DFT results

In the lab, CeCoC2 (Cc) shows b = 5.386 Å (diffraction, on the paper's own axes). With r²SCAN, we obtain for CeCoC2 in Cc, No. 9 a unit cell dimension a of 5.263 angstrom, a length of lattice vector b of 5.265 angstrom, a c-axis lattice parameter of 7.359 angstrom, a mass density of 7.396 g/cm^3, a mean nearest-neighbour distance of 1.839 angstrom and a ∠(a, c) of the conventional cell of 100.8 degrees.
Calculations on HNiOF in R3m, No. 160 with MGGAC yield a highest spin magnetic moment among all atomic sites of 1.744 μB.